Computed values

Task: estimate the DFT (PBE) result for rhombohedral CuVI3 in R-3c, #167.
Answer: site magnetic moment (max.) 2.62 Bohr magnetons, Js 0.23 T and energy gain of the FM state over the most stable alternative spin configuration 0.0 meV per magnetic atom

Task: estimate the r2SCAN meta-GGA result for CsBeSbF6 in P21.
Answer: formation energy -2.98 eV/atom

Task: estimate the DFT (PBE) result for cubic Li2MgGa in Fm-3m, #225.
Answer: calculated bandgap 0.00 eV

Q: What does GW (G0W0 from r2SCAN) give for tetragonal RbLi2SbS4 in I-42m, #121 (start: r²SCAN)?
A: The calculated bandgap is 4.23 eV.

Task: estimate the r2SCAN meta-GGA result for cubic RuSeS in P213, #198.
Answer: shear modulus of elasticity 115 GPa and E 281 GPa

Task: estimate the DFT (PBE) result for cubic antiperovskite Na3OCl.
Answer: atomic volume 18.7 A^3/atom
As measured, it has a volume of 18.18 Å³/atom (diffraction).

Q: What does DFT (PBE) give for hexagonal GdCuSi in P63/mmc, #194?
A: The net magnetization is 2.36 Bohr magnetons per atom.
In the lab, GdCuSi (AlB2 type, P6/mmm) shows a saturation moment per atom of 2.3 μB.

Q: What does r2SCAN meta-GGA give for orthorhombic AlTaO4 in Pnc2, #30?
A: The compression modulus is 224 GPa.

Q: What does DFT (PBE) give for cubic LiGaSi in F-43m, #216?
A: The shear modulus of elasticity is 50 GPa and the E is 117 GPa.

Q: What does DFT (PBE) give for Cs3CuSe2 in R-3c?
A: The calculated bandgap is 1.66 eV.

Q: What does r2SCAN meta-GGA give for cubic Ba2BiTaO6 in Fm-3m, #225?
A: The high-frequency dielectric constant ε∞ (r2SCAN) is 5.05.

Q: What does r2SCAN+U give for monoclinic Ni4CoO8 in C2/m, #12?
A: The atomic volume is 10.3 A^3/atom.